Calculated properties

Within rev-vdW-DF2, monoclinic CdSn$_{2}$Se$_{2}$Te (space group C2, No. 5) (C2 site ordering, fraction of unlike pairs = 50%) is found to have a volume of 28.6 Å³/atom.
Measurements on unstrained Fe0.25Co0.25Ni0.25Pd0.25 (alloy, Fm-3m) find a saturation moment per atom of 1.458 μB (50 K, isothermal magnetization curve). orthorhombic FeCoPdNi (space group Pmmm, No. 47) ((100)-plane biaxial strain: -1.5%) was studied in DFT (r2SCAN), where its magnetic moment equals 1.47 μB/atom.
Within DFT (PBEsol), hexagonal HfWN$_{2}$ (space group P$\bar{6}$m2, No. 187) (pressurized to 7.5 GPa) is found to have a density of states within about 0.2 eV of the Fermi level of 0.345 states/eV per atom.
Experimentally, unstrained LiFePO4 (Pnma) has a volume of 10.40 Å³/atom (293 K, diffraction). LiFePO4 (space group Pnma) (-0.8% biaxial strain in the (100) plane) was studied in PET-OMat-S (machine-learned potential) (remark: not the ground state), where its volume equals 10.7 Å³/atom.